[DFT (r2SCAN)] AsBiGaIn (space group P-4m2): volume per atom = 30.1 Å³ per atom
[vdW-DF2] rock salt InN: volume per atom = 14.1 Å³ per atom [experimental value: InN (P63mc): volume 15.39 Å³/atom (diffraction)]
[hybrid DFT (HSE06)] Fe8Co2InSn (space group I4/mmm) (remark: doubtful: it relaxed to a cell whose proportions differ from the given one's by over 8%): volume per atom = 14.0 Å³ per atom
[HSE06+D3(BJ)] SnTe4Ti (space group P2/m): volume per atom = 27.7 Å³ per atom
[SOGGA] Ce2O2S (space group P-3m1): volume per atom = 17.4 Å³ per atom
[r2SCAN+rVV10] Sn4SiGe3 (space group Cm), +0.5% uniaxial strain along [001]: volume per atom = 28.1 Å³ per atom
[DFT-PBEsol] N4Nb3O4Ta (space group Cm): volume per atom = 13.4 Å³ per atom
[DFT (r2SCAN)] Be6OS5 (space group P31m), under biaxial strain of +1.6% in the (0001) plane: volume per atom = 13.3 Å³ per atom
[r2SCAN+SOC] CIn2 (space group P63/mmc): volume per atom = 18.9 Å³ per atom
[DFT-PBEsol] Mn3Si (space group Fm-3m), -2.4% uniaxial strain along [001] (remark: doubtful): volume per atom = 10.7 Å³ per atom [experimental value: unstrained Mn3Si (Fm-3m): volume 11.67 Å³/atom (diffraction)]
[DFT (r2SCAN)] MnCo (space group P-6m2): volume per atom = 10.1 Å³ per atom
[DFT (r2SCAN)] MgSn2HgTe4 (space group P2/m): volume per atom = 29.9 Å³ per atom
[DFT-PBEsol] Hg3Se2SnTe2 (space group Fmm2): volume per atom = 25.8 Å³ per atom
[hybrid DFT (HSE06)] InIrZnZr (space group F-43m), +1% [110] uniaxial strain: volume per atom = 17.3 Å³ per atom
[DFT (LDA)] CaGaPdSr (space group Amm2): volume per atom = 25.3 Å³ per atom
[MACE-MPA-0 (machine-learned potential)] GeSnTe (space group P4/nmm): volume per atom = 28.6 Å³ per atom
[DFT-PBEsol] L10 CoPt, +2.4% [110] uniaxial strain: volume per atom = 13.0 Å³ per atom [experimental value: unstrained CoPt (P4/mmm): volume 13.34 Å³/atom (diffraction)]
[r2SCAN+D3(BJ)] YRhAgZn (space group F-43m): volume per atom = 17.6 Å³ per atom
[DFT-PBEsol] O3Si2 (space group P21/c): volume per atom = 11.5 Å³ per atom
[PET-OMat-S+D3(BJ) (machine-learned potential)] BCl3 (space group P63/m): volume per atom = 26.7 Å³ per atom [experimental value: volume 26.21 Å³/atom (diffraction)]
[DFT (r2SCAN)] IMgO6Tl (space group P312), at p = 4 GPa: volume per atom = 11.8 Å³ per atom
[GAM] SrMgZn2Al2 (space group P-3m1) (remark: doubtful: it relaxed to a cell whose proportions differ from the given one's by over 8%): volume per atom = 21.0 Å³ per atom
[vdW-DF3-opt1] Cu2ZnSnS4 (space group I-4): volume per atom = 19.7 Å³ per atom [experimental value: volume 20.02 Å³/atom (293 K, diffraction)]
[rVV10] Al3As5B2 (space group I-4m2): volume per atom = 19.8 Å³ per atom